{"compound": "WSb2O6", "space_group": "Fmm2, no. 42", "method": "DFT-HSE06", "calculated band gap [eV]": 3.34, "experiment": "WSb2O6 (P-1): band gap 2.42 eV (nanostructure, UV-vis absorption edge of a suspension)"}
{"compound": "V2CrGa", "space_group": "F-43m, no. 216", "method": "DFT-r2SCAN", "calculated band gap [eV]": 0.00}